formula, symmetry, system, functional, remark, result, expt.
C3 Ta4, R3m, "point defect Cl_C (site 1 of 3), 1 out of 12", GGA-PBE, -, "near-Fermi-level density of states (DOS, window half-width ≈ 0.4 eV) 0.387 states/eV per atom", -
β-tin Ge, I41/amd, -, MACE-MPA-0 (machine-learned potential), -, volume 19.6 Å³/atom, "Ge (Fd-3m): volume = 22.64 Å³/atom (298 K, diffraction)"
Ge3 Si1, P3m1, -, GGA-PBE, -, volume 23.0 Å³/atom, -
vacancy-ordered double perovskite Cs₂SnI₆, -, "neutral point defect V_Cs, 36-site supercell", GGA-PBE, -, mean radial displacement of the defect's first coordination shell (positive outward) 0.063 angstrom; displacement d_max of the most displaced host atom 0.066 angstrom, -
MgCd3Zn4O8, P3m1, "Ni substituting for Zn (site 2 of 2), 25% Ni", GGA-PBEsol, -, M_tot per cell 2.075 μB; maximum atom-resolved spin moment 1.538 μB, -
Bi1 Li3, P6₃/mmc, "neutral point defect V_Bi, 24-atom supercell, Li-rich conditions", PET-OMat-S (machine-learned potential), -, E_form 0.62 eV, -
In1 N2 Sc1, R3̄m, "neutral point defect Sc_In, 28-atom simulation cell, with respect to the elemental phases", PBE+rVV10L, doubtful: it includes the strain energy of another functional's geometry, E_form -4.35 eV, -
diaspore (HAlO₂), Pnma, "(010)-oriented surface, 7.1 Å thick layer", WC, -, EA 2.63 eV, -
zincblende BN, -, "(110)-oriented surface, 11.5 Å thick layer", RPBE, -, IP 6.53 eV, -
wurtzite AlAs, -, "(101̄0)-oriented surface, 3.5 Å thick layer", GGA-PBEsol, -, IP 5.64 eV, AlAs (F-43m): ionisation energy = 6 eV
HfZrH4, C2/m, "(010) surface, 7.0 Å film", r2SCAN+rVV10, doubtful: it includes the strain energy of another functional's geometry, E_surf 2.12 J m-2, -
TaNbP4, Cm, "neutral Nb vacancy, 36-atom cell, from the pure elements", GGA-PBE, -, E_form 5.69 eV, -